LDA run on CsCl-type potassium hydride [Pm-3m], +1.2% biaxial strain in the (001) plane finished: strain energy per atom = 0.939 meV per atom, mean in-plane stress σ∥ (positive = tensile) = 0.719 GPa
r2SCAN run on BaY3 [P4/mmm] finished: formation energy per atom = 0.18 eV atom⁻¹
r2SCAN run on Sc2Si [P63/mmc] finished: crystal density = 3.436 g/cm³, ⟨dNN⟩ = 2.802 Å, lattice parameter along the a axis = 4.718 Å, unit-cell edge length c = 5.918 Å, average distance from the Si site to its 11 nearest neighbors = 2.971 Å
r2SCAN run on MnP-type platinum monogermanide [Pnma], +3% biaxial strain in the (001) plane (remark: without LO-TO splitting) finished: top zone-centre optical mode = 242 cm-1
r2SCAN run on Zn2Sb2O7 [C2/m] finished: shear sound speed (polycrystalline) = 2.241 km/s, Debye temperature ΘD from the average sound velocity = 309.8 K
rSCAN run on MgB2C2 [I4/mcm] finished: theoretical minimum vertical band gap = 1.676 eV
PBEsol run on ramsdellite titanium dioxide, at 20 GPa finished: theoretical minimum vertical band gap = 2.309 eV; vs expt.: TiO2 (anatase, I41/amd) at ambient pressure: smallest direct gap 3.5 eV
WC run on Ir2Lu [Fd-3m] finished: cell volume per atom = 17.2 Å^3/atom; vs expt.: volume 17.18 Å³/atom (diffraction)
PBEsol run on tellurium trioxide (TeO3) [P6_322] (remark: doubtful: two programs disagree under PBEsol) finished: formation energy per atom = -0.88 eV atom⁻¹; vs expt.: TeO3 (R-3c): formation enthalpy -352 kJ/mol, or -0.911 eV/atom
HSE06 run on CdCaOS [P6_3mc] finished: Debye temperature ΘD from the average sound velocity = 333.7 K
RPA@r2SCAN run on HfZrB4 [P6/mmm] finished: formation energy per atom = -1.05 eV atom⁻¹
PBEsol run on LaY3Se8 [Cm] finished: crystal density = 5.411 g/cm³, ⟨dNN⟩ = 2.693 Å, lattice parameter along the a axis = 16.97 Å, b = 4.530 Å, unit-cell edge length c = 9.326 Å, lattice parameter β (conventional cell) = 117.4 °
r2SCAN run on InCa2NaCl6 [R3] finished: crystal density = 2.522 g/cm³, ⟨dNN⟩ = 2.771 Å, lattice parameter along the a axis = 7.255 Å, unit-cell edge length c = 18.66 Å, average distance from the Na site to its 6 nearest neighbors = 2.887 Å
LDA run on ordered Ba0.5Ca0.5Se [P6_3/mmc] (remark: without LO-TO splitting) finished: top zone-centre optical mode = 253 cm-1
PBEsol run on PbPd5 [C2/m] finished: cell volume per atom = 15.7 Å^3/atom
r2SCAN run on BiLaLi2Se2S2 [P2/m] finished: cell volume per atom = 23.9 Å^3/atom